Simulation summary

Formula & Space group & Case & Theory & Remark & Result & observed \\
\hline
CuCd₂P₂O₈(0 0 1) surface & P1̄ & 13.0 Å film & TM & - & largest atomic spin magnetic moment 0.650 Bohr magnetons & - \\
LiNbO3-type zinc metagermanate & R3c & Re_Ge center, 1 in 8 & r2SCAN meta-GGA & doubtful: differences from other cells or methods may come from unequal k-meshes, smearings or other settings & largest atomic spin magnetic moment 1.690 Bohr magnetons & - \\
BaCrP2O7 & P-1 & - & r2SCAN meta-GGA & - & largest atomic spin magnetic moment 3.303 Bohr magnetons & - \\
SmCsS₂ & P6₃/mmc & - & HSE06 hybrid DFT & - & largest atomic spin magnetic moment 5.255 Bohr magnetons & - \\
Al₃P₂Sb & Imm2 & neutral V_P center, 54-atom cell & DSH & - & largest atomic spin magnetic moment 0.108 Bohr magnetons & - \\
CoLaSrH₆ & F4̄3m & - & r²SCAN-L & doubtful & largest atomic spin magnetic moment 1.199 Bohr magnetons & - \\
stannite-type HgCu₂SiTe₄ & - & Sn_Hg center, 1 in 4 & PBEsol+D3(BJ) & - & largest atomic spin magnetic moment 0.000 Bohr magnetons & - \\
CuMoO4 & Cmcm & (110) surface, 4.8 Å film & HSE06 hybrid DFT & doubtful & largest atomic spin magnetic moment 0.754 Bohr magnetons & - \\
CmCl₃(101̄0) surface & P6₃/m & 12.7 Å film & r2SCAN meta-GGA & - & largest atomic spin magnetic moment 6.777 Bohr magnetons & - \\
SnFeNbLi(1 1 0) surface & F4̄3m & 6.5 Å film & r²SCAN+rVV10 & - & largest atomic spin magnetic moment 2.433 Bohr magnetons & - \\
GdSeO₃Cl & Pnma & - & BEEF-vdW & - & largest atomic spin magnetic moment 6.758 Bohr magnetons & - \\
KNaPuCl6 & Cm & - & PBEsol+SOC & - & largest atomic spin magnetic moment 3.837 Bohr magnetons; max. abs. orbital moment on a single atom 2.926 Bohr magnetons & - \\
1T-platinum disulphide & - & substitutional vanadium impurity at the platinum site, 16.7% V & rVV10 & - & largest atomic spin magnetic moment 1.272 Bohr magnetons & - \\
HgMnCa₄O₆ & C2/m & - & r²SCAN+rVV10 & - & largest atomic spin magnetic moment 4.289 Bohr magnetons & - \\
VLuO₃ perovskite & - & - & HSE06 hybrid DFT & - & largest atomic spin magnetic moment 1.632 Bohr magnetons & ordered moment 1.2 μB (single crystal, for V, single-crystal neutron diffraction and spherical neutron polarimetry) \\
thallium nickelate (TlNiO₃) & Pnma & (1 0 0) surface plane, 8.0 Å film & HSE06 hybrid DFT & - & largest atomic spin magnetic moment 1.049 Bohr magnetons & - \\
Ni₄Ac₈Mg₄O₂₃N & P4mm & - & r2SCAN meta-GGA & - & largest atomic spin magnetic moment 0.615 Bohr magnetons & - \\
double perovskite CaHe₂ZrF₆ & - & neutral V_Zr center, 40-atom cell & GGA-PBEsol & doubtful: the cell's symmetry or starting geometry may have kept it from a lower structure & largest atomic spin magnetic moment 0.657 Bohr magnetons & - \\
MnTe₂S₆ & C2/m & - & BEEF-vdW & - & largest atomic spin magnetic moment 2.844 Bohr magnetons & - \\
CsRbMgCrH6 & P3m1 & - & DFT-LDA & - & largest atomic spin magnetic moment 1.764 Bohr magnetons & - \\
CrCdTlCl₆(112̄0) surface & P312 & 13.0 Å film & EV93 & - & largest atomic spin magnetic moment 2.898 Bohr magnetons & - \\
AuCuF₅ & C2/c & - & DFT-LDA & - & largest atomic spin magnetic moment 0.000 Bohr magnetons & - \\
GdAlO3 perovskite & Pnma & - & r2SCAN meta-GGA & - & largest atomic spin magnetic moment 6.754 Bohr magnetons & ordered moment 6.1 μB (for Gd, below 0.83 of the Néel temperature, neutron diffraction) \\
beta-bismuth orthotantalate & - & Ru_Ta center (site 1 of 2), 1 in 4 & DFT-LDA & doubtful: differences from other cells or methods may come from unequal k-meshes, smearings or other settings & largest atomic spin magnetic moment 1.738 Bohr magnetons & - \\